Calculated properties

compound & symmetry & system & theory & result & experiment \\
\hline
tetragonal niobium monoboride & I41/amd, no. 141 & external pressure of 10 GPa & DFT (PBEsol) & cell volume per atom 10.8 Å³/atom & NbB (Cmcm) at ambient pressure: volume 11.39 Å³/atom (diffraction) \\
trigonal Ni2AuTe6 & P-31m, no. 162 & - & DFT-LDA & E_f -0.22 eV atom⁻¹ & - \\